DFT results

PET-MAD-S 1.6+D3(BJ) (machine-learned potential) gives Cu3InY2O6 (space group C2/m, No. 12) (under 4 GPa) an atomic volume of 14 Å³/atom. r²SCAN gives AlRh2CaSi (space group I4mm, No. 107) (under 5 GPa) an atomic volume of 17 Å³/atom. r²SCAN predicts that Sr2Mg2Ag2Si3Ge (space group C2) has an atomic volume of 21 Å³/atom. LDA gives In4GaP4Sb (space group Imm2) (at 6 GPa) an atomic volume of 23 Å³/atom. N12 gives TaVGe4 (space group P-1, No. 2) an atomic volume of 15 Å³/atom. HSE06 predicts that InSc2Ag (space group Pmmm, No. 47) has an atomic volume of 21 Å³/atom. Experimentally, unstrained CaF2 (Fm-3m) has a volume of 13.59 Å³/atom (diffraction). r²SCAN+D3(BJ) gives CaF2 (space group Fm-3m) (+3% biaxial strain in the (110) plane) an atomic volume of 14 Å³/atom. PBEsol predicts that ScTi5 (space group P-62m) has an atomic volume of 18 Å³/atom. vdW-DF2 gives Hg4BeSe5 (space group I-4, No. 82) (ε_biax = -1% in the (001) plane) an atomic volume of 30 Å³/atom. In the lab, CaO (Fm-3m) shows a volume of 13.91 Å³/atom (diffraction). PET-OMat-S (machine-learned potential) predicts that CaO (calcia) (space group P63/mmc, No. 194) has an atomic volume of 14 Å³/atom. HSE06 predicts that Sr2CAs2ClBr (space group Cm, No. 8) has an atomic volume of 30 Å³/atom. r²SCAN+SOC gives VMgGe (space group P4/nmm, No. 129) an atomic volume of 17 Å³/atom. r²SCAN+SOC predicts that CdPt4Ba (space group F-43m, No. 216) (ε_biax = +1% in the (001) plane) has an atomic volume of 20 Å³/atom. r²SCAN+D3(BJ)-ATM gives AuLa2LiO2Se2 (space group P-4m2, No. 115) an atomic volume of 19 Å³/atom. HSE06+D3(BJ) predicts that La4TeSe3At4 (space group Cm, No. 8) has an atomic volume of 38 Å³/atom. Experiment gives C (Fd-3m) a volume of 5.67 Å³/atom (293 K, diffraction). PBEsol predicts that C (carbon) (space group Fd-3m, No. 227) has an atomic volume of 6 Å³/atom. CHGNet 0.3.0 (machine-learned potential) gives Cu2CoSrO4 (space group P4/mmm, No. 123) an atomic volume of 14 Å³/atom. WC gives ZnCd3Se4 (space group I-42m, No. 121) an atomic volume of 26 Å³/atom. MACE-MPA-0 (machine-learned potential) gives AlGa5N6 (space group Cmmm, No. 65) (ε_biax = -1% in the (001) plane) an atomic volume of 9 Å³/atom. PET-OMat-S (machine-learned potential) predicts that Sc6Co3InGa2 (space group Cmmm) has an atomic volume of 18 Å³/atom. HISS predicts that TaNiSi (space group F-43m) (-2% biaxial strain in the (001) plane) has an atomic volume of 14 Å³/atom. PBEsol gives CuAu2Hf (space group P4/mmm, No. 123) an atomic volume of 16 Å³/atom. HSE06 predicts that NaMnSb (space group P4/nmm) has an atomic volume of 27 Å³/atom. PET-OMat-S (machine-learned potential) gives Au3Ni (space group P63/mmc, No. 194) an atomic volume of 16 Å³/atom.